Sn3Cu2Au (P-3m1) was studied in LAK, where its average volume per atom equals 21.5 Å³ per atom.

Within GGA-PBE, ZrCuInBi (P4/nmm) (+1% biaxial strain in the (001) plane) is found to have an average volume per atom of 21.6 Å³ per atom.

Within GGA-PBE, GaIn3N4 (Pm) is found to have an average volume per atom of 14.9 Å³ per atom.

Within vdW-DF2, HfTi2CN2 (P3m1) (+1% isotropic strain within the (0001) plane) is found to have an average volume per atom of 11.4 Å³ per atom.

zinc-blende PbSe was studied in GGA-PBE, where its average volume per atom equals 41.4 Å³ per atom. In the lab, PbSe (Fm-3m) shows a volume of 28.67 Å³/atom (298 K, diffraction).

GaBP2 (P-4m2) was studied in PET-OMAD-S (machine-learned potential), where its average volume per atom equals 15.4 Å³ per atom.

Within MACE-MPA-0 (machine-learned potential), cubic HfPbO3 is found to have an average volume per atom of 14.4 Å³ per atom. As measured, HfPbO3 (Pbam) has a volume of 13.97 Å³/atom (diffraction).

Within rev-vdW-DF2, ScGe2SbTe5 (P3m1) (at 2 GPa) is found to have an average volume per atom of 28.0 Å³ per atom.

Within r²SCAN, SrKCO3F (P-6m2) is found to have an average volume per atom of 16.0 Å³ per atom. Measurements on it find a volume of 16.07 Å³/atom (293 K, diffraction).

tetragonal BaO2 (I4/mmm) (+0.8% isotropic strain within the (100) plane) was studied in GGA-PBE, where its average volume per atom equals 17.8 Å³ per atom. In the lab, unstrained BaO2 (I4/mmm) shows a volume of 16.52 Å³/atom (diffraction).

Sc2Te2ClI (P3m1) was studied in PBE+D3(BJ), where its average volume per atom equals 29.6 Å³ per atom.

SnSi2O6 (C2) (+2% uniaxial strain along [100]) was studied in rigid-ion Morse (force field), where its average volume per atom equals 15.0 Å³ per atom.

Ti2SrBaO6 (Fm-3m) (+2.4% isotropic strain within the (001) plane) was studied in GGA-PBEsol, where its average volume per atom equals 12.6 Å³ per atom.

Within GGA-PBEsol, Sn2Ag5Zr (Pmm2) is found to have an average volume per atom of 18.8 Å³ per atom.

Ir4HfSc (F-43m) was studied in PET-OMat-S (machine-learned potential), where its average volume per atom equals 16.9 Å³ per atom.

Cu3Co (Cmmm) (uniaxial strain ε = +1% along [100]) was studied in SevenNet-0 (machine-learned potential), where its average volume per atom equals 11.7 Å³ per atom.